## In₂Mg₂O₅ (C2/m, monoclinic)
PBE0@PBE results
calculated direct band gap: 4.072 eV

## ordered Rb₀.₅Na₀.₅O₄Br (R3m, rhombohedral), lattice fixed to that of RbNaO₈Cl₂
optB86b-vdW results
calculated direct band gap: 2.236 eV

## ScAgF₄ (P4/mmm, tetragonal), at 16 GPa
r2SCANh results
calculated direct band gap: 3.697 eV

## TaAgO₃ (R3̄c, rhombohedral), -1.5% uniaxial deformation along [0001]
DFT-LDA results
calculated direct band gap: 1.760 eV

## MgCd3S4 (Pm)
r2SCAN meta-GGA results
calculated direct band gap: 2.077 eV

## AgCs₂SbCl₆ double perovskite (Fm3̄m, cubic)
WC results
calculated direct band gap: 2.255 eV

## ScYN₂ (P4/mmm, tetragonal)
HSE06 hybrid DFT results
calculated direct band gap: 0.958 eV

## InGaZnO4 (R3m), +2.4% biaxial strain in the (0001) plane
vdW-DF-cx results
calculated direct band gap: 1.139 eV
experiment: unstrained InGaZnO4 (R-3m): band gap 3.27 eV (powder, optical gap)

## Zn3SSeTe (P3m1), +1.5% biaxial strain in the (0001) plane, other dimensions held
DFT (PBE) results
calculated direct band gap: 0.309 eV

## MgCdGeSiO6 (R3), +1.5% biaxial strain in the (0001) plane
DFT (PBEsol) results
calculated direct band gap: 3.063 eV

## ordered AlP₀.₂As₀.₈ (Cm, monoclinic), lattice fixed to that of Ga₅PAs₄
r2SCAN meta-GGA results
calculated direct band gap: 2.609 eV

## cubic diamond (C), [110]–[001] shear strain: +1.8%
GW (G0W0 from PBE) results
calculated direct band gap: 7.067 eV
experiment: unstrained C (diamond, Fd-3m): smallest direct gap 7.02 eV (single crystal, 295 K, type IIb, optical)

## SrPbCl4 (R-3m)
DFT (PBE) results
calculated direct band gap: 4.148 eV

## SnSi₅C₆ (C2, monoclinic)
DFT (PBEsol) results
calculated direct band gap: 1.436 eV

## KRbO (P4/nmm, tetragonal)
PBE+D3(BJ) results
calculated direct band gap: 1.604 eV

## cubic K2SnBr6 (Fm-3m), +0.8% biaxial strain in the (001) plane
PBE0@PBE results
calculated direct band gap: 2.989 eV